Computed values

DFT (PBEsol) run on Al3GaN4 (space group Pm), biaxially strained by +0.75% in the (001) plane finished: lattice parameter along the a axis = 5.081 Å, unit-cell edge length b = 3.153 Å, lattice constant c = 5.392 Å, density = 3.973 g/cm³, mean NN distance = 1.901 Å, shortest Ga–neighbor distance in the first coordination shell = 1.940 Å
PET-OMat-S (machine-learned potential) run on gallium(II) sulfide, 2D slab, uniaxial strain ε_yy = +1.6%, y in-plane and ⊥ shortest lattice vector finished: lowest optical phonon frequency at Γ (imaginary shown as negative) = 69.30 cm-1
r2SCAN meta-GGA run on O6Sr2TiZr (space group P4/mmm) finished: volume = 13.1 A^3/atom
DFT (PBEsol) run on Al3AsP2 (space group Cm), constrained to the Ga3P2As lattice (remark: doubtful) finished: electron effective mass = 0.31 m_0
DFT (PBE) run on B2 cobalt aluminide, +4.5% uniaxial strain parallel to [111] finished: near-Fermi-level density of states (DOS, window half-width ≈ 0.2 eV) = 0.438 states/eV per atom, Fermi velocity averaged over the Fermi surface = 3.056 10⁵ m/s, E_strain = 21.51 meV per atom, uniaxial stress σ (positive in tension) = 12.23 GPa
CHGNet 0.3.0 (machine-learned potential) run on AuCu3Sn4 (space group C2/m), biaxially strained by +0.8% in the (001) plane finished: volume = 20.5 A^3/atom
HSE06@PBE run on Ga3In3Se4Te2, 2D slab finished: calculated direct gap E_g,dir = 2.127 eV
PET-MAD-S 1.6 (machine-learned potential) run on CaCuMgS3 (space group P-62m) finished: Hill shear modulus = 6.10 GPa, VRH Young's modulus = 17.74 GPa, frequency of the highest optical mode at Γ in the computed cell = 332.4 cm-1, total-energy difference E − E(ordered P-6) = 8.179 meV per atom
PET-OMAD-S (machine-learned potential) run on CuN2RbTi (space group P-4m2), -0.75% uniaxial strain parallel to [001] finished: volume = 16.2 A^3/atom
AM05 run on MnO3Zn (space group R32) finished: magnetic moment = 0.00 Bohr magnetons per atom
DFT (PBE) run on zirconium oxysulfide (space group P2_13) finished: volume = 15.8 A^3/atom; vs observed: volume 15.40 Å³/atom (diffraction)
HSE06@PBE run on B1 rubidium iodide, at a pressure of 1 GPa finished: calculated direct gap E_g,dir = 4.902 eV; vs observed: RbI (rocksalt, Fm-3m) at ambient pressure: band gap 6.1 eV
DFT (PBE) run on AlAs3In2 (space group P3m1) finished: volume = 27.4 A^3/atom
DFT (PBE) run on CuSi2Zr (space group P4/nmm), biaxially strained by -3% in the (001) plane finished: near-Fermi-level density of states (DOS, window half-width ≈ 0.2 eV) = 0.346 states/eV per atom
GLLB-SC run on Cd2SeSO8 (space group Amm2), -0.8% biaxial strain in the (001) plane finished: harmonic mean of the directional hole effective masses = 1.944 m_0
r²SCAN+rVV10 run on HfSe2 (space group P63/mmc) finished: lowest optical phonon frequency at Γ (imaginary shown as negative) = 16.85 cm-1